Volume: calculated and measured

SmMgIn (P-62m)
- calculated, r2SCAN: 26.37 Å³/atom
- experiment: 26.23 Å³/atom (diffraction)

La2Zn6Ge3 (P-62m)
- calculated, PET-OMat-S (machine-learned potential): 19.72 Å³/atom
- calculated, r2SCAN: 19.17 Å³/atom
- calculated, PBEsol: 18.61 Å³/atom
- calculated, PBE: 19.61 Å³/atom
- calculated, MACE-MPA-0 (machine-learned potential): 19.66 Å³/atom
- experiment: 19.41 Å³/atom (diffraction)

Cs4ZrO4 (P21/c)
- calculated, r²SCAN+rVV10: 25.59 Å³/atom
- experiment: 26.10 Å³/atom (diffraction)

C24H16 (P21)
- calculated, rVV10: 9.088 Å³/atom
- experiment: 9.31 Å³/atom (293 K, diffraction)

EuOI (P4/nmm)
- calculated, rVV10: 25.07 Å³/atom
- calculated, r²SCAN+D3(BJ): 24.6 Å³/atom
- calculated, r2SCAN: 25.76 Å³/atom
- calculated, r²SCAN+rVV10: 24.47 Å³/atom
- calculated, rev-vdW-DF2: 24.44 Å³/atom
- experiment: 24.41 Å³/atom (diffraction)

C18H20Au2N8 (P-1)
- calculated, r²SCAN+rVV10: 9.77 Å³/atom
- experiment: 10.69 Å³/atom (173 K, diffraction)

Hg3OCl4 (P213)
- calculated, r2SCAN: 25.26 Å³/atom
- calculated, r²SCAN+rVV10: 24.23 Å³/atom
- experiment: 24.81 Å³/atom (diffraction)

FeP2O6 (C2/c)
- calculated, r²SCAN+U: 12.19 Å³/atom
- experiment: 12.09 Å³/atom (295 K, diffraction)

BaAg2Sn2 (I4/mmm)
- calculated, PBE: 27.66 Å³/atom
- calculated, r2SCAN: 27.04 Å³/atom
- calculated, r²SCAN+rVV10: 26.52 Å³/atom
- calculated, HSE06: 27.21 Å³/atom
- calculated, PBEsol: 26 Å³/atom
- experiment: 26.26 Å³/atom (diffraction)

Li2GeMo3O8 (P63mc)
- calculated, r²SCAN+U: 10.15 Å³/atom
- experiment: 10.13 Å³/atom (293 K, diffraction)

NpSi (Pnma)
- calculated, r2SCAN: 22.6 Å³/atom
- experiment: 21.18 Å³/atom (diffraction)

BaTiS3 (P63/mmc)
- calculated, PBEsol: 21.83 Å³/atom
- calculated, LDA: 21.07 Å³/atom
- calculated, PET-OMat-S (machine-learned potential): 23.38 Å³/atom
- experiment: 22.92 Å³/atom (diffraction)

Na (Im-3m)
- calculated, HSE06: 37.67 Å³/atom
- calculated, PBE0: 37.67 Å³/atom
- calculated, LDA: 33.29 Å³/atom
- calculated, PBEsol: 36.31 Å³/atom
- calculated, r2SCAN: 37.7 Å³/atom
- experiment: 39.49 Å³/atom (293 K, diffraction)
- experiment: 37.71 Å³/atom (5 K, diffraction)
- experiment: 37.98 Å³/atom (78 K, diffraction)

SrAu (P21/m)
- calculated, r2SCAN: 29.41 Å³/atom
- experiment: 29.10 Å³/atom (diffraction)

Y3NiAl3Ge2 (P-62m)
- calculated, r2SCAN: 19.27 Å³/atom
- calculated, PBE: 19.47 Å³/atom
- calculated, MS2: 19.06 Å³/atom
- calculated, LDA: 18.27 Å³/atom
- calculated, PBEsol: 18.81 Å³/atom
- experiment: 19.31 Å³/atom (diffraction)

Rb2Cu2TiS4 (P42/mcm)
- calculated, PBEsol: 22.2 Å³/atom
- calculated, LDA: 21.13 Å³/atom
- calculated, r2SCAN: 23.09 Å³/atom
- calculated, PBE: 23.75 Å³/atom
- calculated, LAK: 23.78 Å³/atom
- experiment: 22.95 Å³/atom (153 K, diffraction)